MACE-MPA-0 (machine-learned potential) predicts that ScInO3 [R32] (-4.5% biaxial strain in the (0001) plane) has a ΔE vs. the undeformed cell of 50.39 meV atom⁻¹ and an average of the two in-plane principal stresses (tension taken as positive) of -14.47 GPa. DFT-r2SCAN gives TaZr [Cmmm] a transverse elastic wave velocity in the polycrystal of 1.702 km s⁻¹ and a ΘD (elastic) of 210.7 K. GW (G₀W₀@PBE) predicts that GaInS3 [R32] has a computed band gap of 1.1 eV. Experimentally, GaInS3 (P61) has a band gap of 2.73 eV (imaging spectroscopic ellipsometry). DFT-r2SCAN predicts that BiNa [P4/mmm] (remark: without LO-TO splitting) has a maximum zone-center phonon frequency (no LO-TO splitting) of 162 cm^-1.